Computed values

Formula  Symmetry  Method  Volume [Å³/atom]  measured
Ba2InTaO6  Fm-3m  HSE  14.2  -
CrLaOSe  P4/nmm  r²SCAN  19.1  -
V2SIBr  P2/m  r2SCAN+rVV10  22.9  -
ZnAl2Te4  I-42m  r2SCAN+rVV10  31.0  -
NiAgK3O3  I4mm  r²SCAN  20.1  -
Ba5Te3I4  C2/m  r²SCAN  47.7  -
ZnCoPO5H  P-1  r2SCAN+U  11.8  -
Pb2Tl2Ca  Cmmm  r2SCAN+rVV10  28.7  -
Ta2Y  Fd-3m  GGA-PBE  22.3  -
Nb2CuLaO7  P4/mmm  r²SCAN  16.0  -
FePd2Pt  P4/mmm  r²SCAN  14.5  -
BeY2O4  Pnma  r²SCAN  13.0  volume 12.98 Å³/atom (diffraction)
Mn3Cd2O8  C2/m  r2SCAN+rVV10  11.1  volume 11.22 Å³/atom (diffraction)
CoLi2BO4  I-4  r2SCAN+U  9.0  -
KCr(CO3)2  R-3  r2SCAN+U  12.0  -
SnMn2Sb  P-6m2  r²SCAN  21.1  -
MgCN2 (magnesium cyanamide)  I-42d  GGA-PBE  7.8  -
VP2O7  P21  r2SCAN+rVV10  12.3  volume 12.38 Å³/atom (diffraction)
OsCaCs2O6  Fm-3m  GGA-PBE  16.2  -
S5Cl6O4  C2  PBE+D3  23.0  -
Mo2LiNaS4  P-1  r²SCAN  16.5  -
YP3O9 (yttrium metaphosphate)  P-6c2  r²SCAN  17.1  YP3O9 (P21/m): volume 14.33 Å³/atom (diffraction)
Cs2HgPdBr6  I4/mmm  HSEsol  33.9  -
A15 W3Si  -  GGA-PBE  15.1  -